Simulation summary

Q: What does HSE06+D3(BJ) give for CrS2 (Fmm2)?
A: The theoretical energy gap is 1.1 eV.

Q: What does vdW-DF-C09 give for monoclinic AsS2 (C2/m) (ε_[010] = +2%, uniaxial)?
A: The directionally averaged hole effective mass (harmonic mean) is 0.383 m₀.

Measurements on Ni3Sn (Fm-3m) at ambient pressure find a volume of 13.37 Å³/atom (diffraction).
Q: What does DFT-PBEsol give for D03 Ni3Sn (at 8 GPa)?
A: The mean atomic volume is 12 Å³/atom.

Q: What does PET-OMat-S (machine-learned potential) give for monoclinic Rh-Ni-Cu compound Rh2NiCu5 (C2/m)?
A: The lowest zone-center optical phonon frequency (negative if imaginary) is -88.95 cm⁻¹.

Task: estimate the DFT-HSE06 result for wolframite-type nickel(II) molybdate (at 20 GPa).
Answer: longest Mo bond length in the first coordination shell 2.088 Å and relative volume variation -9.238 %

Task: estimate the DFT-PBEsol result for tetragonal lead vanadium oxide Pb2VO4 (I4/mmm).
Answer: density 9.436 g/cm^3, mean nearest-neighbour distance 2.109 Å, lattice parameter along the a axis 3.788 Å, unit-cell parameter c 12.98 Å and mean bond length between the Pb site and its 9 nearest neighbours 2.682 Å

Task: estimate the DFT-PBEsol result for rhombohedral sodium lithium tungsten fluoride NaLi2WF6 (R-3) (remark: doubtful: a missing or small moment may come from starting with too little spin, or none).
Answer: E_form -2.3 eV/atom

Q: What does DFT-r2SCAN give for BiSO (I4/mmm)?
A: The mean atomic volume is 19 Å³/atom.

Q: What does DFT-PBEsol give for Hf2P3 (Cmcm)?
A: The E_form is -0.9 eV/atom.

Q: What does DFT-PBEsol give for hexagonal titanium cobalt germanide TiCoGe (P6_3/mmc)?
A: The theoretical energy gap is 0.0 eV.

Q: What does r2SCAN+rVV10 give for monoclinic C21H12OTe2 (P2/c)?
A: The directionally averaged hole effective mass (harmonic mean) is 1.053 m₀.

Task: estimate the PBEsol+SOC result for tetragonal Pd-Co-Sn compound PdCoSn (P4/nmm).
Answer: total magnetic moment per atom 0.3 μB per atom